Calculated properties

Within r²SCAN, Ca<sub>2</sub>ZnO<sub>3</sub> (Cmc2<sub>1</sub>) is found to have a calculated band gap of 3.0 eV.
In experiments on Li3SrMnN3 (R-3), the band gap is 1.11 eV (powder, diffuse reflectance). Within HSE06, Li<sub>3</sub>SrMnN<sub>3</sub> (R-3) is found to have a calculated least direct gap of 2.67 eV.
Within the study of doping limits (r2SCAN, against HSE06's band edges), Ba4Ti3O10 (Fmm2) is found to have a n-type doping limit below the conduction-band bottom of -0.71 eV, a p-type doping limit above the valence-band top of 1.13 eV and a lower doping limit of -0.71 eV.
Within r²SCAN, Zr<sub>6</sub>CN<sub>3</sub> (R3) is found to have an elongation of the equilibrium shape of 1.09, a flatness of the equilibrium shape of 1, a mean surface energy of the equilibrium shape of 2.008 J/m², a formation energy of a 5 nm particle of -1.130 eV per atom and a sphericity of the equilibrium shape of 0.95.
the (21-30) LaVGe<sub>3</sub> surface (P6<sub>3</sub>/mmc) was studied in r2SCAN+rVV10, where its surface energy equals 1.5 J/m2.
the (021) La<sub>3</sub>PdCu<sub>3</sub> surface (Cmcm) was studied in r²SCAN, where its surface energy equals 0.9 J/m2.
Within r2SCAN+rVV10, Pd8Si (I4/mmm) is found to have a share of the equilibrium shape on {001} of 2 %.
Ba<sub>8</sub>V<sub>7</sub>O<sub>22</sub> (R-3m) was studied in r²SCAN, where its largest atomic moment equals 1.66 μB, its magnetisation equals 0.02 T and its lead of parallel spins over the best other order equals -3 meV per magnetic atom.
The (10-10) surface of BiInO2 (P63/mmc) was studied in r²SCAN, where its work function equals 3.8 eV.
CaHf<sub>4</sub>N<sub>5</sub> (I4/m) was studied in r²SCAN, where its energy of the cheapest swap of two unlike atoms equals -0.19 eV.
Within r²SCAN, the (211) cubic Laves phase HfNi<sub>2</sub> surface (ISPIN = 1) is found to have a surface energy of 2.3 J/m2.
La<sub>2</sub>PI<sub>2</sub> (P-3m1) was studied in vdW-DF3-opt2, where its volume equals 35 Å³/atom.